Computed values

[PBE] Mg2Zn4SSe5 in P3m1, -0.8% biaxial strain in the (0001) plane: relative change in the (0001) interplanar spacing = 0.506 %
[PBE] tetragonal Cr₃BGe in I4/mcm, no. 140: enthalpy of formation = 0.05 eV atom⁻¹
[PBE+D3(BJ)] rhombohedral ordered AlAs₀.₅Sb₀.₅ in R3m, no. 160: average volume per atom = 25.8 Å^3/atom
[PBEsol] MoW₂S₆, two-dimensional structure: valence band maximum below the vacuum level = 5.78 eV
[GW (G0W0 from PBE)] wurtzite MgTe, (0001) biaxial strain, ε_∥ = +2%, ε_⊥ = 0: calculated band gap = 3.30 eV [experimental value: unstrained MgTe (β, wurtzite, P63mc): band gap 3.49 eV (direct)]
[PBEsol] Cs3TlCl6 in Fm-3m: calculated band gap = 2.60 eV
[LDA] rhombohedral ordered In₀.₅Ga₀.₅Sb₀.₅As₀.₅ in R3m, no. 160: enthalpy of formation = -0.11 eV atom⁻¹
[PBEsol] tetragonal SrMnPb₂ in P4/nmm, no. 129: theoretical density = 8.216 g/cm^3, average nearest-neighbor distance = 3.017 Å, lattice parameter a = 4.516 Å, unit-cell parameter c = 11.04 Å, mean radius of the first coordination shell around the lead site = 3.192 Å
[PBE] rhombohedral Al₄HfZrC₅ in R3m, no. 160 (remark: doubtful: it includes the strain energy of another functional's geometry): enthalpy of formation = -0.44 eV atom⁻¹
[SCAN] FeCo2Ni in P4/mmm (remark: doubtful: it includes the strain energy of another functional's geometry): enthalpy of formation = -0.10 eV atom⁻¹
[PBE] orthorhombic ordered Hf₀.₅Zr₀.₅GeSe₄ in C222, no. 21, keeping the HfZrTi₂Se₈ lattice: near-Fermi-level density of states (DOS, window half-width ≈ 0.4 eV) = 0.535 states/eV per atom
[PBEsol] monoclinic YScIn₂N₄ in Cm, no. 8, sheared by +3% between the [001] and [010] axes: calculated band gap = 1.22 eV
[PBE] CuAu-ordered InGaP2 in P-4m2 (remark: doubtful): relative permittivity ε_r (electronic contribution, averaged over directions) = 11.52
[r²SCAN] 4H-SiC, (0001) in-plane biaxial strain of -1.2%: harmonic average of the effective mass of holes over crystal directions = 0.674 m_e [experimental value: unstrained SiC (4H, P63mc): hole mass 1 m_e (density-of-states)]
[PBE] CdZn3Te4 in P3m1, +0.5% uniaxial strain along [0001]: strain-induced change in total energy = 0.152 meV/atom, uniaxial tensile stress (negative in compression) = 0.362 GPa
[PBEsol] ordered Hf₀.₅Zr₀.₅Se₂, two-dimensional structure, +2.4% equibiaxial in-plane strain: valence band maximum below the vacuum level = 5.74 eV
[r²SCAN] monoclinic ThTi₂O₆ in C2/c, no. 15, -1% [010] uniaxial strain: largest Ti–ligand distance in the first coordination shell = 2.028 Å, average lateral strain = 0.346 %
[MS2] monoclinic ordered AlAs₀.₇₅Sb₀.₂₅ in Cm, no. 8: harmonic average of the effective mass of holes over crystal directions = 0.282 m_e
[EAM (force field)] tetragonal Fe₆CoPt in P4/mmm, no. 123, (001) in-plane biaxial strain of -0.5%: strain-induced change in total energy = 0.386 meV/atom, average in-plane stress (σ_xx + σ_yy)/2 (tensile > 0) = -1.078 GPa
[PET-OMat-S (machine-learned potential)] monoclinic Na₄NiPdAs₄ in C2/m, no. 12: bulk modulus B_0 = 28 GPa
[PBEsol] rhombohedral Zr₄GeO₁₀ in R3̄m, no. 166: theoretical density = 6.302 g/cm^3, average nearest-neighbor distance = 2.130 Å, lattice parameter a = 3.555 Å, unit-cell parameter c = 43.16 Å, average of the 8 shortest interatomic distances from the Ge site = 2.095 Å
[HSE06] tetragonal La₂AsF₂Cl in P4mm, no. 99: calculated minimum direct band gap = 0.866 eV
[PBE] galena (PbS) in Fm-3m, -0.75% uniaxial strain along [001]: average volume per atom = 27.3 Å^3/atom [experimental value: unstrained PbS (Fm-3m): volume 26.15 Å³/atom (diffraction)]
[PBEsol] trigonal MnFe₂Ni₉ in P3̄m1, no. 164, (0001) in-plane biaxial strain of +1.5%: average volume per atom = 10.9 Å^3/atom
[PET-MAD-S 1.6 (machine-learned potential)] Al3P2As in Imm2: Hill shear modulus = 45.00 GPa, Young's modulus (Voigt–Reuss–Hill average) = 112.5 GPa, isotropic Poisson ratio (VRH) = 0.250, Vickers hardness (empirical model) = 6.794 GPa, polycrystalline longitudinal elastic wave velocity v_l = 6.908 km/s, S-wave velocity of the polycrystalline material = 3.986 km/s
[LAK] tetragonal Ge₂SiN₄ in I4̄2d, no. 122 (remark: doubtful): harmonic average of the effective mass of holes over crystal directions = 1.570 m_e
[LAK] tetragonal PdAuAg₆ in P4/mmm, no. 123, (001) in-plane biaxial strain of -1.6%: near-Fermi-level density of states (DOS, window half-width ≈ 0.2 eV) = 0.231 states/eV per atom
[PBEsol] β-Co: average volume per atom = 10.4 Å^3/atom [experimental value: volume 11.13 Å³/atom (diffraction)]
[PET-OMAD-S+D3(BJ) (machine-learned potential)] trigonal Bi₂SbTe₃ in P3m1, no. 156: Hill shear modulus = 18.21 GPa, Young's modulus (Voigt–Reuss–Hill average) = 48.21 GPa, C11 = 67.76 GPa, C12 = 25.30 GPa, C13 = 41.30 GPa, C33 = 59.76 GPa
[PBE+U] tetragonal Gd₂Cu₂Pb in P4/mbm, no. 127: max. atomic spin moment m_s = 6.980 μB
[PBEsol] monoclinic NiCu₃ in C2/m, no. 12: calculated band gap = 0.00 eV [experimental value: Cu0.75Ni0.25 (alloy, Fm-3m): band gap 0 eV (metallic, no gap)]
[HSE06] tetragonal LaLiOS in P4/nmm, no. 129: calculated minimum direct band gap = 4.176 eV